| Formula | Symmetry | System | Theory | Remark | Volume [Å³/atom] | observed |
|---|---|---|---|---|---|---|
| orthorhombic Ir5Co3Al8 | Pmmm | - | SevenNet-l3i5 (machine-learned potential) | - | 13 | - |
| tetragonal LaNbO4 | P-4m2 | - | SevenNet-0+D3(BJ) (machine-learned potential) | doubtful | 12 | LaNbO4 (C2/c): volume = 13.85 Å³/atom (diffraction) |
| Ge2STe | Pm | - | CHGNet 0.3.0 (machine-learned potential) | - | 25 | - |
| Ni2GeSi | Pmc21 | -1.5% biaxial strain in the (001) plane | DFT-PBEsol | - | 12 | - |
| hexagonal SmMn6Ge4Si2 | P6/mmm | - | DFT-PBE | - | 14 | - |
| rock-salt TaC | Fm-3m | -2.4% biaxial strain in the (001) plane | DFT-PBEsol | - | 11 | unstrained TaC (Fm-3m): volume = 11.04 Å³/atom (diffraction) |
| Hf3ZrTa2N6 | C2 | +2.4% uniaxial strain along [001] | PET-OMAD-S (machine-learned potential) | - | 11 | - |
| monoclinic NbTa3P4 | Pm | -2.4% uniaxial strain along [100] | DFT-PBE | - | 16 | - |
| Ag2CuBi | P3m1 | at 2.5 GPa | PET-OMAD-S (machine-learned potential) | - | 19 | - |
| BaZrO3 | I4/mcm | -1% uniaxial strain along [001] | DFT-PBEsol | - | 15 | unstrained BaZrO3 (Pm-3m): volume = 14.73 Å³/atom (diffraction) |
| monoclinic Ga2AlBP4 | Pm | -3% biaxial strain in the (001) plane | GFN1-xTB (tight binding) | - | 19 | - |
| antiperovskite Ca3SnO | Pm-3m | - | MACE-MPA-0+D3(BJ) (machine-learned potential) | - | 22 | volume = 22.59 Å³/atom (diffraction) |
| tetragonal BTaO4 | I4_1/amd | - | DFT-PBEsol | - | 9 | volume = 8.82 Å³/atom (diffraction) |
| orthorhombic InGaN2 | Ima2 | - | DFT-PBE | - | 14 | - |
| Al2S3 | R3 | - | DFT-PBEsol | - | 21 | - |
| orthorhombic SrTiO3 | Imma | -0.5% uniaxial strain along [100] | DFT-PBEsol | - | 12 | unstrained SrTiO3 (Pm-3m): volume = 11.91 Å³/atom (diffraction) |